DFT results

In the lab, EuPt2 (Fd-3m) shows an ordered moment of 7 μB (single crystal, for Eu, magnetization). With HSE06, we obtain for cubic Laves phase EuPt2 a DOS near EF (about ±0.4 eV) of 0.481 states/eV per atom, a spin polarization near EF of 19.96 % and a largest on-site spin moment of 7.016 μ_B.